Calculated properties

* K6Cu3MnTa2Se4S8 in Fddd, neutral Cu vacancy: r2SCAN meta-GGA vacancy-induced change in total magnetic moment -0.98 μB
* tetragonal K2CaSnSe4 in I-42m: r2SCAN+rVV10 bulk modulus B_0 25 GPa
* cubic CoF2 in Fm-3m: r2SCAN+U bulk modulus B_0 139 GPa [experiment: CoF2 (P42/mnm): bulk modulus 104 GPa (at room temperature, by x-ray diffraction under pressure)]
* triclinic LiCa5V3O9 in P1: HSE06 hybrid DFT theoretical E_gap 2.00 eV
* cubic Ni9As8 (310) in Fm-3m, no spin: DFT (PBEsol) workfunction 4.67 eV
* tetragonal Sc4Ir3Hg3 in P4/mmm: r2SCAN meta-GGA bulk modulus B_0 93 GPa
* cubic Tl3Al5O12 in Ia-3d: HSE06 hybrid DFT theoretical direct band gap 2.58 eV
* orthorhombic SrBeF4 (211) in Pnma: r2SCAN meta-GGA surface energy γ 0.52 J/m2
* monoclinic Li29Mg2O(CN2)15(NH2) in Cm: r2SCAN meta-GGA self-trapping energy for holes 0.85 eV, self-trapped hole level depth 2.12 eV
* orthorhombic BeSiN2, F_i defect: r2SCAN, against HSE06's band edges E_C − E_D 4.55 eV, E_A − E_V 2.40 eV, deepest defect level measured from the nearest band edge 2.40 eV
* tetragonal LaPtGe in I41md: DFT (PBEsol) average volume per atom 22.4 Å^3/atom
* orthorhombic CsAsS6 in Pmn21: r2SCAN+rVV10 formation energy from the elements -0.39 eV/atom
* monoclinic ordered Mg0.5Zn0.5As in P21/c: HSE06 hybrid DFT theoretical E_gap 1.26 eV
* YMn2Si2 in I4/mmm: SCAN formation energy from the elements -0.62 eV/atom
* monoclinic Rb5SiO4(OH) in C2/m, (11-2) surface plane, another cut: r2SCAN meta-GGA (remark: may be polar) surface energy γ 0.50 J/m2
* trigonal CoNi2 in P-3m1: OFR2 crystallographic density D_x 9.36 g/cc, electronic density of states at the Fermi level N(E_F) 1.09 per eV per atom
* monoclinic CaLa5Si12ON21 in Cm: HSE06 hybrid DFT theoretical direct band gap 4.41 eV, crystallographic density D_x 4.61 g/cc, ΔE vs. competing phases 22 meV/atom
* tetragonal TiRu2OsAl2 (113) in P4/mmm: r2SCAN meta-GGA (remark: on (113), next to Al, Os, Ru and Ti) dissociative chemisorption energy of N2 with fragments on neighbouring sites at the r²SCAN level -2.12 eV
* tetragonal Mn9Ag2Al5 in P4/mmm: r2SCAN meta-GGA formation energy from the elements -0.15 eV/atom
* trigonal NaSnP in P3m1: r2SCAN+rVV10 modulus of rigidity (G) 21 GPa, Young modulus 52 GPa
* orthorhombic Mn2GaO6 in Pbcn: r2SCAN meta-GGA modulus of rigidity (G) 117 GPa, Young modulus 297 GPa
* FePtB in Cmcm: r2SCAN meta-GGA (remark: the magnetic order is undecided) maximum local magnetic moment 2.54 μB, magnetic polarization J 0.00 T, magnitude of the spin polarization at the Fermi level 0.00 %, min(E_non-FM) − E_FM -3 meV per magnetic atom
* tetragonal ZnSiO3 in P4/mbm: r2SCAN+rVV10 magnetic moment 0.00 μ_B/atom
* monoclinic BaHfN2 in P21/c: r2SCAN+rVV10 average volume per atom 20.1 Å^3/atom
* TlVCl3 in P63/mmc, (11-20) surface: r2SCAN+rVV10 surface energy γ 0.25 J/m2
* monoclinic Y2O2(CO3) in C2/c: HSE06 hybrid DFT theoretical direct band gap 6.17 eV
* monoclinic CaBe8N6 in C2/m: r2SCAN meta-GGA theoretical direct band gap 3.32 eV
* tetragonal Ca12Si3O16(OH)4 in P-42c: DFT (PBEsol) formation energy from the elements -2.78 eV/atom
* cubic Ba2MgCrO6 in Fm-3m: r2SCAN+U average volume per atom 12.5 Å^3/atom
* Al2SiO4F2 in Pnma: DD-r2SCANH theoretical E_gap 10.74 eV
* tetragonal CdSiN2 in I-42d: HSE06 hybrid DFT theoretical E_gap 3.02 eV
* KTaSe2 in P63/mmc, start: r²SCAN: G0W0@r2SCAN smallest vertical quasi-particle gap at the G₀W₀ level with an r²SCAN reference 1.41 eV, minimum direct gap minus fundamental gap from G0W0 on top of r2SCAN 0.36 eV